{"compound": "CaH6Hf", "space_group": "C2/m, #12", "method": "PET-MAD-S 1.6 (machine-learned potential)", "softest optical mode frequency at q = 0 (negative if unstable) [cm^-1]": -471.8}
{"compound": "GaIn2P3", "space_group": "P3m1, #156", "system": "with the lattice vectors of In2GaAs3", "method": "DFT-PBEsol", "remark": "doubtful: the gap is so narrow that the bands may be crossed or inverted", "calculated VBM–CBM gap [eV]": 0.04}
{"compound": "BiPb2NbO6", "space_group": "Pmm2", "method": "DFT (LDA)", "remark": "doubtful: it includes the strain energy of another functional's geometry", "heat of formation [eV atom⁻¹]": -1.91}
{"compound": "B2 AlNi", "space_group": "Pm-3m, #221", "method": "DFT (LDA)", "density of states within about 0.2 eV of the Fermi energy [states/eV per atom]": 0.397, "⟨vF⟩ [10⁵ m/s]": 7.529, "Voigt–Reuss–Hill shear modulus [GPa]": 82.97, "E_Hill [GPa]": 217.3, "C11 [GPa]": 243.5, "C12 [GPa]": 163.6, "experimental value": "shear modulus 71.5 GPa (polycrystal, 295 K), Young's modulus 206 GPa (B2), C11 211.5 GPa (B2), C12 135.4 GPa (single crystal)"}
{"compound": "AlGaN2", "space_group": "P3m1, #156", "system": "(11-20) biaxial strain, ε∥ = +2%, ε⊥ = 0", "method": "SevenNet-0 (machine-learned potential)", "remark": "without LO-TO splitting", "highest optical phonon frequency at Γ [cm^-1]": 637}
{"compound": "Cd2LiPt", "space_group": "Fm-3m, #225", "method": "DFT-PBEsol", "bulk modulus B [GPa]": 101}
{"compound": "K2PPb2Sb", "space_group": "P3m1, #156", "method": "DFT-PBE", "C13 [GPa]": 12.42, "C33 [GPa]": 24.53, "C44 [GPa]": 10.77, "ν_VRH": 0.260, "longitudinal acoustic velocity (polycrystalline average) [km/s]": 2.606, "polycrystalline shear wave velocity [km/s]": 1.485}
{"compound": "GeS", "system": "sheet", "method": "PET-OMAD-S (machine-learned potential)", "softest optical mode frequency at q = 0 (negative if unstable) [cm^-1]": 85.68}
{"compound": "TaNb2AsP2", "space_group": "Cm", "system": "+1% uniaxial strain along [100]", "method": "DFT-PBE", "energy relative to the unstrained structure [meV atom⁻¹]": 0.963, "uniaxial stress (tension positive) [GPa]": 1.970}
{"compound": "BiGaO3", "space_group": "R-3c, #167", "method": "r²SCAN+D3(BJ)", "hole effective mass (harmonic mean over directions) [m0]": 1.020}
{"compound": "AuCuSn2", "space_group": "P-31m, #162", "system": "+2.4% strain along the [1-100] axis, no transverse cell relaxation", "method": "DFT-PBEsol", "density of states within about 0.4 eV of the Fermi energy [states/eV per atom]": 0.356, "energy relative to the unstrained structure [meV atom⁻¹]": 4.239, "uniaxial stress (tension positive) [GPa]": 2.848}
{"compound": "Co2O6TiZr", "space_group": "R3, #146", "method": "rigid-ion Morse (force field)", "Voigt–Reuss–Hill shear modulus [GPa]": 63.14, "E_Hill [GPa]": 165.6, "C11 [GPa]": 295.9, "C12 [GPa]": 119.8, "C13 [GPa]": 74.71, "C33 [GPa]": 214.9}
{"compound": "HfSnS2Se2", "space_group": "P3m1", "system": "-1.5% biaxial strain in the (0001) plane", "method": "DFT-PBEsol", "calculated VBM–CBM gap [eV]": 0.49}
{"compound": "Au2BiO4Sc", "space_group": "P-3m1, #164", "system": "ε_biax = -0.75% in the (0001) plane", "method": "AM05", "calculated lowest direct band-gap energy E_dir [eV]": 1.817}
{"compound": "Li2SrNb2O7", "space_group": "I4/mmm", "method": "DFT (LDA)", "calculated VBM–CBM gap [eV]": 1.42}
{"compound": "wurtzite MgTe", "space_group": "P63mc", "system": "-3% biaxial strain in the (10-10) plane", "method": "GW (G0W0 from PBEsol)", "calculated lowest direct band-gap energy E_dir [eV]": 3.488, "experimental value": "unstrained MgTe (β, wurtzite, P63mc): band gap 3.49 eV (direct)"}
{"compound": "GeSiN2O", "space_group": "P21", "system": "+1.5% biaxial strain in the (100) plane", "method": "DFT-PBE", "energy relative to the unstrained structure [meV atom⁻¹]": 4.173, "half-trace of the in-plane stress tensor (compression negative) [GPa]": 3.357}
{"compound": "Pb5S4Se2Sn", "space_group": "P1, #1", "method": "PET-OMat-S (machine-learned potential)", "heat of formation [eV atom⁻¹]": -0.53}
{"compound": "Mo2N4WZr", "space_group": "P2/m, #10", "system": "ε_biax = -2% in the (010) plane", "method": "DFT-PBE", "density of states within about 0.2 eV of the Fermi energy [states/eV per atom]": 0.441, "energy relative to the unstrained structure [meV atom⁻¹]": 16.95, "half-trace of the in-plane stress tensor (compression negative) [GPa]": -13.25}
{"compound": "GdHgMgPt", "space_group": "F-43m, #216", "method": "DFT (r2SCAN)", "magnetic moment [μ_B/atom]": 1.82}
{"compound": "Pt2Mo-type VNi2", "space_group": "Immm", "system": "+4.5% uniaxial strain along [100]", "method": "DFT (LDA)", "density of states within about 0.2 eV of the Fermi energy [states/eV per atom]": 0.874, "⟨vF⟩ [10⁵ m/s]": 3.102}
{"compound": "GaAlAsSb", "space_group": "Pmm2", "method": "DFT (LDA)", "atomic volume [Å^3/atom]": 25.1}
{"compound": "CoCuN4Sr4", "space_group": "C2/m, #12", "system": "(001) biaxial strain, ε∥ = +1%, ε⊥ = 0", "method": "DFT (r2SCAN)", "calculated VBM–CBM gap [eV]": 0.16}
{"compound": "Ca2TeSe", "space_group": "P4/mmm", "method": "DFT-PBEsol", "heat of formation [eV atom⁻¹]": -1.81}